First-principles data

PBEsol predicts that SnSeTe (P-3m1) (on the lattice of PtSeTe) has an average DOS within approximately ±0.2 eV of the Fermi level of 0.465 states/eV per atom.
PBEsol gives InPd2Ti (P4/mmm, #123) a formation energy per atom of -0.6 eV per atom.
HSE06 predicts that ordered MgScMo0.5W0.5O4 (C2/m, #12) (remark: not the ground state) has a lattice parameter along the a axis of 10.58 angstrom, a unit-cell parameter b of 6.313 angstrom, a c of 5.842 angstrom, a density ρ of 5.556 g/cc, a mean nearest-neighbour distance of 2.013 angstrom and a lattice parameter β (conventional cell) of 123.2 °.
LDA gives GaTi3 (Pm-3m, #221) (remark: doubtful) an average v_F of 2.177 10⁵ m/s.
r2SCAN+SOC predicts that CuRh (P4/nmm, #129) has an average DOS within approximately ±0.2 eV of the Fermi level of 0.946 states/eV per atom and an average v_F of 2.938 10⁵ m/s.
Experimentally, unstrained InS (orthorhombic, Pnnm) has a smallest direct gap of 2.58 eV (single crystal, 10 K, optical absorption). vdW-DF2 gives InS (Pnnm) (-0.5% biaxial strain in the (001) plane) a computed lowest direct bandgap of 1.308 eV.
LDA predicts that AgBS2 (C2/m, #12) (constrained to the AgBSe2 lattice) has an average DOS within approximately ±0.2 eV of the Fermi level of 0.434 states/eV per atom.
PET-OMat-S (machine-learned potential) gives PdPt5Ag2 (Immm) a lowest ω_opt(Γ) (< 0 if imaginary) of 70.18 cm⁻¹.
HSE06 gives BiKSSe (R3m, #160) a computed band gap E_g of 2.0 eV.
PBEsol+U predicts that AgEuFSe (P4/nmm, #129) (+1% uniaxial strain parallel to [110]) has a largest local magnetic moment (spin contribution) of 6.737 μB.
PET-OMAD-S (machine-learned potential) predicts that Ag2S2SnTe2Zn (Fmm2, #42) (remark: without LO-TO splitting) has a highest optical phonon frequency at Γ of 285 cm⁻¹.
HSEsol gives MoNb5 (Cmmm, #65) (remark: doubtful: differences from other cells or methods may come from unequal k-meshes, smearings or other settings) an average DOS within approximately ±0.2 eV of the Fermi level of 0.851 states/eV per atom.